{"compound": "ScBiSb₂Se₃Te₃", "space_group": "Pm", "system": "free-standing 2D crystal, layer count 2", "method": "PBE+D3(BJ)", "remark": "doubtful", "conduction band minimum below the vacuum level [eV]": 5.24}
{"compound": "Al₂InGaO₆", "space_group": "P3̄m1", "system": "(101̄0) surface, slab thickness = 8.2 Å", "method": "LDA", "conduction band minimum below the vacuum level [eV]": 4.57}
{"compound": "2H-WS2", "space_group": "P63/mmc", "system": "sheet, 5 layers", "observed": "WS2 (R3m): electron affinity 3.62 eV (film, 1 layer, inverse photoemission with UPS)", "method": "LDA", "conduction band minimum below the vacuum level [eV]": 4.36}
{"compound": "rock-salt cadmium sulfide", "system": "(001) surface, slab thickness = 13.6 Å", "observed": "CdS (P63mc): electron affinity 4.8 eV (single crystal, photoemission)", "method": "LAK", "conduction band minimum below the vacuum level [eV]": 4.53}
{"compound": "GeBi₂Te₄", "system": "free-standing 2D crystal, biaxially strained in-plane by +1%", "method": "HSE", "remark": "doubtful", "conduction band minimum below the vacuum level [eV]": 4.90}
{"compound": "alpha-lanthanum sulfide", "system": "(010) surface, slab thickness = 6.1 Å", "method": "HSE06@PBE", "conduction band minimum below the vacuum level [eV]": 2.50}
{"compound": "ordered Si₀.₅Sn₀.₅", "space_group": "F4̄3m", "system": "(110) surface, film thickness: 8.6 Å, termination: H", "method": "LDA", "conduction band minimum below the vacuum level [eV]": 3.35}
{"compound": "3R-MoSSe", "space_group": "R3m", "system": "sheet, 3 layers", "method": "r2SCAN+D3(BJ)", "remark": "doubtful", "conduction band minimum below the vacuum level [eV]": 3.82}
{"compound": "OsSbSe", "space_group": "P2₁/c", "system": "(010) surface, slab thickness = 12.6 Å", "method": "GGA-PBE", "conduction band minimum below the vacuum level [eV]": 4.50}
{"compound": "wurtzite aluminum arsenide", "space_group": "P6₃mc", "system": "(101̄0) surface, slab thickness = 6.9 Å", "observed": "AlAs (zincblende, F-43m): electron affinity 3.5 eV (298 K)", "method": "RPBE", "conduction band minimum below the vacuum level [eV]": 3.68}
{"compound": "W₂MoS₆", "system": "free-standing 2D crystal", "method": "LDA", "conduction band minimum below the vacuum level [eV]": 4.12}
{"compound": "ordered Hf₀.₅Zr₀.₅O₂", "space_group": "P2₁/c", "system": "(001) surface, slab thickness = 8.1 Å", "method": "HSE06@PBE", "conduction band minimum below the vacuum level [eV]": 2.48}
{"compound": "BiSbSTe2", "space_group": "C2/m", "system": "(010) surface, 8.4 Å film", "method": "GGA-PBE", "conduction band minimum below the vacuum level [eV]": 4.04}
{"compound": "cubic CsO₄Cl", "space_group": "F4̄3m", "system": "(001) surface, slab thickness = 4.0 Å", "method": "LDA", "conduction band minimum below the vacuum level [eV]": 1.56}
{"compound": "ordered Hf₀.₇₅Zr₀.₂₅Se₂", "space_group": "C2/m", "system": "free-standing 2D crystal, layer count 2", "method": "LDA", "conduction band minimum below the vacuum level [eV]": 5.35}
{"compound": "alpha-quartz GeO2", "space_group": "P3121", "system": "(0001) surface, 9.6 Å film", "method": "LDA", "conduction band minimum below the vacuum level [eV]": 5.23}